Zr4GeO10 (No. 71)
functional: PBE0+D3(BJ)-ATM
computed band gap: 3.4 eV

Ti2LaNaO6 (No. 121), P = 4 GPa
functional: DFT-PBEsol
lattice constant a: 5.363 Å
lattice constant c: 7.754 Å
density: 5.266 g/cm³
mean distance to the nearest neighbour: 2.040 Å
shortest distance from O to its first shell of neighbours: 1.934 Å
longest distance from O to its first shell of neighbours: 1.939 Å

KNaTa2S6 (P4/mmm), at 8 GPa
functional: PET-OMat-S (machine-learned potential)
volume: 21 Å³ per atom

SnAg2Au3 (No. 12), constrained to the Au3In2Sn lattice
functional: WC
remark: doubtful
density of states within about 0.2 eV of the Fermi level: 0.303 states/eV per atom

LiP2VSe6 (No. 5)
functional: rev-vdW-DF2
energy of formation: -0.4 eV per atom

ZrWN2 (P-6m2)
functional: DFT-PBE
density of states within about 0.2 eV of the Fermi level: 0.146 states/eV per atom

NbRuSr2O6 (No. 87)
functional: SCAN
remark: doubtful: it includes the strain energy of another functional's geometry
energy of formation: -2.8 eV per atom

ZnO, two-dimensional crystal, +0.75% in-plane biaxial strain
functional: DFT (r2SCAN)
electron affinity: 3.2 eV

Ba2ZrTaO6 (P4/mmm)
functional: DFT-PBEsol
density of states within about 0.2 eV of the Fermi level: 0.182 states/eV per atom
shear modulus (Hill average): 100.2 GPa
Young's modulus (Hill average): 253.1 GPa
elastic constant C11: 359.9 GPa
elastic constant C12: 90.31 GPa
elastic constant C13: 86.32 GPa

zinc blende BiGa (No. 216)
functional: HSEsol
computed band gap: 0.0 eV

GaSb
functional: PET-OMAD-S (machine-learned potential)
energy of formation: -0.1 eV per atom
observed: formation enthalpy = -41.8 kJ/mol (298 K)

WMoS4, sheet, -2% biaxial strain in its plane
functional: PET-OMat-S (machine-learned potential)
lowest optical phonon at the zone centre (negative if imaginary): 148.9 cm⁻¹

CoFeMn2 (No. 25), uniaxial strain ε = +2% along [001]
functional: DFT-PBE
remark: doubtful
volume: 11 Å³ per atom

SnCdSeTe (R3m), on the lattice of SnGeSeTe
functional: rVV10
lowest optical phonon at the zone centre (negative if imaginary): 48.09 cm⁻¹

orthorhombic tridymite (SiO2) (C2221)
functional: PBE+D3(BJ)
computed smallest direct gap: 5.696 eV
observed: SiO2 (P42/mnm): optical gap = 8.75 eV (single crystal, 290 K, optical absorption threshold)

zinc blende MnSe (No. 216)
functional: hybrid DFT (HSE06)
remark: not the ground state
net moment: 2.5 μB per atom

Ti2CdP2 (P4mm), at 10 GPa
functional: DFT-PBEsol
density of states within about 0.2 eV of the Fermi level: 0.872 states/eV per atom

InGaN2 (No. 123), P = 3 GPa
functional: DFT (LDA)
volume: 11 Å³ per atom

GaScN2 (No. 166), (10-10) biaxial strain, ε = +1%
functional: GW (G₀W₀@PBE)
computed band gap: 2.6 eV

TiSnBa2O6 (No. 123), P = 3 GPa
functional: rigid-ion Morse (force field)
volume: 13 Å³ per atom

AlGa7P8 (No. 115), (001) biaxial strain, ε = +2.4%
functional: HSE06@PBE
computed band gap: 1.8 eV

cubic Laves phase Pt2Ca
functional: TPSS
density of states within about 0.2 eV of the Fermi level: 0.715 states/eV per atom

Al4GaSb5 (No. 44), (100) plane strained biaxially by +1.5%, remaining dimensions unchanged
functional: PET-MAD-S 1.6 (machine-learned potential)
energy relative to the unstrained cell: 4.935 meV/atom
mean in-plane stress, positive in tension: 1.735 GPa

NiFe3B2 (No. 42)
functional: revTPSS
net moment: 1.1 μB per atom

Mo3WS4Se4 (No. 8), uniaxial strain ε = +4.5% along [001]
functional: DFT (LDA)
hole mass (harmonic mean over directions): 0.706 m_e

Zn3SeTe2 (No. 12)
functional: PET-MAD-S 1.6 (machine-learned potential)
remark: without LO-TO splitting
top optical phonon: 177 cm⁻¹

NbHfSrPbO6 (No. 216), (001) biaxial strain, ε = -1.5%
functional: DFT-PBEsol
density of states within about 0.2 eV of the Fermi level: 0.324 states/eV per atom
energy relative to the unstrained cell: 8.424 meV/atom
mean in-plane stress, positive in tension: -6.645 GPa

Ag6InSn (Pmm2), +1.5% biaxial strain in the (100) plane, other dimensions held
functional: DFT (LDA)
density of states within about 0.2 eV of the Fermi level: 0.317 states/eV per atom
energy relative to the unstrained cell: 5.524 meV/atom
mean in-plane stress, positive in tension: 3.111 GPa

ZnCd2MgS4 (No. 156), +2% axial strain along [1-100] at fixed cross-section
functional: DFT-PBEsol
mean electron mass: 0.16 electron masses

Al2BiScO6 (No. 146)
functional: DFT-PBE
mean electron mass: 0.64 electron masses

K2MnNiF6 (R3m)
functional: PBE+U
lattice constant a: 5.963 Å
lattice constant c: 30.04 Å

SnZnO2 (Pm), at 0.5 GPa
functional: rev-vdW-DF2
computed band gap: 0.6 eV